DFT results

Sc2Hf2O7 in No. 12, cell parameters taken from In2Hf2O7 by GW (G₀W₀@r2SCAN) → calculated minimum vertical band gap 6.221 eV
rhombohedral β-CuCNS, ε_[11-20] = +1%, uniaxial by BLYP → calculated minimum vertical band gap 2.821 eV [measured: CuCNS (rhombohedral beta-CuCNS, R3m): smallest direct gap 3.84 eV (film, UV-vis absorption)]
Cs3RbAg2Bi2 in No. 6 by PBEsol → calculated minimum vertical band gap 0.851 eV
Ba5Se4Te in Immm by evGW@r2SCAN → calculated minimum vertical band gap 3.380 eV
lead tetragermanate (PbGe4O9) in No. 5 by HSE06 → calculated minimum vertical band gap 5.401 eV
CdMgZnSSe2 in No. 9, ε_[010] = -1.5%, uniaxial by DD-r2SCANH → calculated minimum vertical band gap 3.301 eV
TaNbSb2O10 in No. 38 by HISS → calculated minimum vertical band gap 6.162 eV, mh* (harmonic average over directions) 9.181 m0, Hill shear modulus 36.29 GPa, E_VRH 96.43 GPa, νH 0.329, isotropic aggregate VP 5.424 km/s
Zn3S2Te in No. 119, +3.6% biaxial (001) strain at constant perpendicular cell length by HSE06 → calculated minimum vertical band gap 1.974 eV, strain energy per atom 22.92 meV per atom, average in-plane stress (σxx + σyy)/2 (tensile > 0) 4.368 GPa
2H-MoTe2 in P63/mmc, -0.5% uniaxial strain along [11-20] by r2SCAN+rVV10 → calculated minimum vertical band gap 1.096 eV [measured: MoTe2 (P63/mmc): smallest direct gap 1.06 eV (roughly, as the A exciton's energy, at an unstated temperature, by spectroscopic ellipsometry, on exfoliated multilayer flakes)]
NaYAs2O7 in C2, -1% uniaxial strain along [100] by PBEsol → calculated minimum vertical band gap 3.825 eV
chalcopyrite copper gallium diselenide in No. 122, ε_[100] = +0.8%, uniaxial by r2SCAN+D3(BJ)-ATM → calculated minimum vertical band gap 0.610 eV [measured: unstrained CuGaSe2 (chalcopyrite, I-42d): band gap 1.7 eV]
CsRbNa2Ti2O6 in No. 38, ε_[100] = +3.6%, uniaxial by AM05 → calculated minimum vertical band gap 3.547 eV
LaLuNb2O8 in No. 82 by LDA → calculated minimum vertical band gap 3.930 eV
C2Cl4S2 in P21/c, at 1.5 GPa by GW (G₀W₀@HSE06) → calculated minimum vertical band gap 5.578 eV
vanadium pentafluoride (VF5) in No. 85, pressurized to 6 GPa by MS-PBEl → calculated minimum vertical band gap 3.826 eV
AlB5N6 in No. 156, pressurized to 10 GPa by LDA → calculated minimum vertical band gap 4.675 eV